DFT results

At the r2SCAN level, FeVB2 (Amm2, #38) shows a computed bandgap energy of 0.00 eV.
According to PBE, CrAu4 (I4/m) has a lattice parameter a of 6.550 angstrom, a lattice parameter c of 4.103 angstrom, a volumetric mass density of 15.85 g/cm3, an average nearest-neighbor distance ⟨dNN⟩ of 2.890 angstrom and a shortest interatomic distance of 2.887 angstrom.
According to SCC-DFTB (tight binding), silicon-II(001) (film thickness 4.6 Å) (remark: doubtful) has an electronic density of states near the Fermi level (within about 0.2 eV) of 0.352 states/eV per atom.
According to PBEsol, a neutral vacant Si site in GeSiN2O (Cm, #8) (30-atom simulation cell) has a net magnetic moment of the simulation cell (spin only) of 4 Bohr magnetons.
According to PBE, NbHf2TiO8 (C2/m, #12) has a net magnetic moment μ of 0.08 μB per atom.
At the PBE level, SnPb2S2Se (P3m1, #156) shows an enthalpy of formation of -0.50 eV atom⁻¹.
According to HSE03, the (100) surface plane of hafnium titanate (HfTiO4) (I-4m2, #119) (film thickness 7.8 Å) has a computed smallest valence-to-conduction band gap at the same k-point of 4.554 eV.
According to PBE, IrYC2 (Amm2, #38) has a volume of 13.6 Å³ per atom.
According to PET-OMat-S+D3(BJ) (machine-learned potential), the neutral Cu interstitial in CsCl-type cesium iodide (Pm-3m, #221) (supercell size: 32 atoms, chemical potential limit: Cs-rich) has a formation enthalpy of 2.80 eV.
At the SevenNet-0 (machine-learned potential) level, LaIn2ScO6 (R3) shows an enthalpy of formation of -2.54 eV atom⁻¹.
According to LDA, alpha-iron has a net magnetic moment μ of 2.16 μB per atom. In the lab, it shows a saturation moment per atom of 2.22 μB (ground state).
At the LDA (VWN) level, InPd2Lu2(100) (P4/mbm, #127) (film thickness 11.3 Å) shows a computed bandgap energy of 0.00 eV.
At the PBEsol level, NiRuGe2 (Pmn21, #31) shows an enthalpy of formation of -0.34 eV atom⁻¹.
At the LDA level, chalcopyrite silver indium diselenide shows a volume of 26.7 Å³ per atom. As measured, AgInSe2 (I-42d) has a volume of 27.27 Å³/atom (diffraction).
According to revPBE+D3(BJ), the (11-20) surface of InAlN2 (P3m1) (6.7 Å film) has an ionization energy of 5.37 eV.
According to r2SCAN+rVV10, Ga substituting for W (site 2 of 2) in NbW2MoSe8 (Pmm2) (1 in 4) has an electronic density of states near the Fermi level (within about 0.4 eV) of 0.293 states/eV per atom.
At the PBEsol level, Ga2CS (Cm) (under +3.6% of biaxial strain in the (10-10) plane (on the ordered crystal's own axes)) shows a computed widest DOS gap near the Fermi level EF of 0.826 eV and a computed E_LUMO − E_HOMO of 0.826 eV.
At the PBEsol level, FeSeS (Pmn21, #31) shows a K0 of 154 GPa.
According to PBEsol, the (001) surface of rutile HfO2 (P42/mnm) (8.0 Å film) has an ionization energy of 5.23 eV.
At the PET-MAD-S 1.6 (machine-learned potential) level, A15 V3Sn (Pm-3n) shows an enthalpy of formation of -0.10 eV atom⁻¹. In experiments on it, the formation enthalpy is -66.9 kJ/mol (cubic, 298 K).
At the r2SCAN+rVV10 level, AgCuNi (Cmcm, #63) (remark: doubtful: it includes the strain energy of another functional's geometry) shows an energy relative to the composition-weighted average of NiCu2 and NiAg2 in their I4/mmm forms of 64.79 meV/atom.
At the LAK level, the (110) surface of MgO (Fm-3m) (4.5 Å film) shows a conduction band minimum below the vacuum level of 3.04 eV. As measured, MgO (Fm-3m) has an electron affinity of 1 eV.
According to PBE, rock salt rubidium chloride(001) (Fm-3m, #225) (film thickness 9.8 Å) has a conduction band minimum below the vacuum level of 1.15 eV. As measured, RbCl (Fm-3m) has an electron affinity of 0.5 eV (film, photoelectric yield with synchrotron radiation).
At the PBE level, HfTeO5 (Pnma, #62) shows a volume of 19.3 Å³ per atom.